Simulation summary

r²SCAN+rVV10 run on CdMgTe₂ (R3m) finished: volume per atom = 34.0 Å3/atom
r²SCAN, for the best-conducting or the mean polarisation run on Pb₃HgHo₂ (Cmmm) finished: lowest plasmon energy ħω_p (highest-conductivity or averaged polarization) = 13.06 eV
HSE run on In₂SbAs (P4̄m2), temperature: 300 finished: proportion of heat-carrying phonon scattering due to 4-phonon interactions at 300 K (Peierls-Boltzmann equation, HSE06 hybrid functional) = 16.0 %, HSE06 BTE mean free path Λ50 at 50% thermal conductivity accumulation at 300 K = 301.8 nm
r²SCAN run on MgZrB₂O₆(101̄7) (R3̄) finished: surface energy = 0.94 J m⁻²
r²SCAN run on Ti3P-type Ta₃Si(210) finished: surface energy = 2.77 J m⁻²
HSE run on Cu2GaBS4 (I-4) finished: calculated energy band gap = 3.08 eV
r²SCAN+rVV10 run on CdSbS₂Br (C2/m) finished: mass per unit volume = 5.12 g/cm^3, energy above the convex hull of competing phases = -19 meV atom⁻¹, cohesive energy = 3.00 eV per atom
r²SCAN+rVV10 run on Cu₄BaAs₂(101̄1) (R3̄m) finished: surface energy = 0.91 J m⁻²
r²SCAN run on Pt₆ZrHf (P6₃/mmc) finished: magnetization M = 0.00 μ_B/atom
r²SCAN run on Mo4N3 (Imm2) finished: mass per unit volume = 9.27 g/cm^3, energy above the convex hull of competing phases = 2 meV atom⁻¹, density of states at the Fermi energy = 0.41 per eV per atom
HSE run on Sr2Ca(PO4)2 (R-3m) finished: magnetization M = 0.00 μ_B/atom
HSE run on disilicon dinitride oxide (Cmc2₁) finished: calculated smallest direct gap = 6.61 eV
r²SCAN run on Zr3Co2In3 (P-62m), (11-20) surface finished: surface energy = 1.56 J m⁻²
r²SCAN+rVV10 run on GaCd₂CuTe₄ (I4̄) finished: compression modulus = 49 GPa
HSE run on Na2MoO4 (Fd-3m) finished: highest Γ-point phonon frequency without LO–TO splitting (HSE06) = 938 cm⁻¹, HSE06-calculated scattering efficiency S of the strongest Raman band above 50 cm⁻¹ = 89.1 10⁻⁹ per cm and steradian, total Raman scattering efficiency above 50 cm⁻¹ (HSE06, LO modes excluded) = 218.1 10⁻⁹ per cm and steradian, area of the dominant Raman line normalised to that of the whole spectrum, from the HSE06 hybrid functional = 41 %; vs expt.: highest zone-centre phonon = 888 cm⁻¹ (cubic spinel, powder, 300 K, Raman spectroscopy)
r²SCAN with independent particles and HSE06's gap, at long wavelengths run on Be5Te3Se2 (C2) finished: Δn(ω→0) in the IPA = 0.002, independent-particle refractive index in the long-wavelength limit = 2.53
HSE run on In₂AgAsS₂ (I4̄m2) finished: E_form = -0.46 eV per atom
DD-RSH-CAM with spin-orbit coupling run on indium monotelluride (R3m) finished: calculated energy band gap = 0.90 eV; vs expt.: InTe (tetragonal TlSe-type, I4/mcm): band gap = 0.4 eV (77 K, scanning tunnelling spectroscopy)
r²SCAN run on spinel Mn ferrite finished: modulus of elasticity in shear = 62 GPa, E-modulus = 166 GPa
isotropic Eliashberg theory in r²SCAN run on Sc₅AsSe₅ (C2/m) finished: Tc from the isotropic Eliashberg equations using r2SCAN with any SOC correction applied = 0.0 K
r²SCAN run on Ti6N (P-31m) finished: r2SCAN electron-phonon resistivity at 300 K in the lowest-resistivity direction, including any SOC correction = 70.47 μΩ-cm
derived from displacements and Berry phases for the dielectric response (r²SCAN+U) run on VFeSbO₆ (P4₂nm) finished: mean infrared-active phonon frequency = 194 cm⁻¹
r²SCAN+rVV10 run on PdS₂Cl₆(021̄) (P1̄) finished: surface energy = 0.16 J m⁻²
a fit to the RPA's screening (on r²SCAN's bands) run on ZnAg₂SiTe₄ (I4̄) finished: reciprocal screening length = 1.17 Å⁻¹
r²SCAN run on Zn₄RhNi₃(010) (Pmmm), ISPIN = 1 finished: surface energy = 1.84 J m⁻²
GGA-PBEsol run on Sc₄CP₂ (Pbam), wavelength: 633, thickness: 10 finished: average C_abs/V of a small sphere in water (λ = 400–700 nm) = 10.4 μm² per μm³, average C_abs/V of a small sphere in water (λ = 700–1350 nm) = 5.3 μm² per μm³, imaginary part of the interband dielectric function averaged over 800–2500 nm = 5.9
r²SCAN+rVV10 run on AgCuZnSiTe4 (I-4) (remark: without LO-TO splitting) finished: maximum zone-center phonon frequency (no LO-TO splitting) = 345 cm⁻¹
r²SCAN+rVV10 run on Pb₂ZnCdAs₄ (I4̄) finished: E_form = -0.06 eV per atom
Boltzmann equation in the hybrid HSE06 run on MgCN2 (R-3m) finished: off-diagonal share of the lattice thermal conductivity at 300 K in an HSE06 BTE calculation = 1.21 %, ratio of maximum to minimum directional lattice thermal conductivity at 300 K from the Boltzmann transport equation with HSE06 = 1.33, lattice contribution to the thermal conductivity at 300 K, minimized over direction (Boltzmann equation, HSE06 hybrid functional) = 19.77 W/m-K, average phonon linewidth-to-frequency ratio at 300 K from the Boltzmann transport equation with HSE06 = 1.19 %, average lattice thermal conductivity at 300 K from the Boltzmann transport equation (HSE06) = 21.92 W/m-K, HSE06 mean lattice thermal conductivity κ_lat at 300 K including boundary scattering in 20 nm grains = 10.82 W/m-K
r²SCAN+rVV10 run on ScGd₃O₆ (Cmc2₁) finished: volume per atom = 13.9 Å3/atom
HSEsol run on CuPt-ordered GaInAs₂ finished: static εr = 14.1
r²SCAN run on CaPtGa (Pnma) finished: mass per unit volume = 8.53 g/cm^3, energy above the convex hull of competing phases = -26 meV atom⁻¹, cohesive energy = 4.52 eV per atom, density of states at the Fermi energy = 0.54 per eV per atom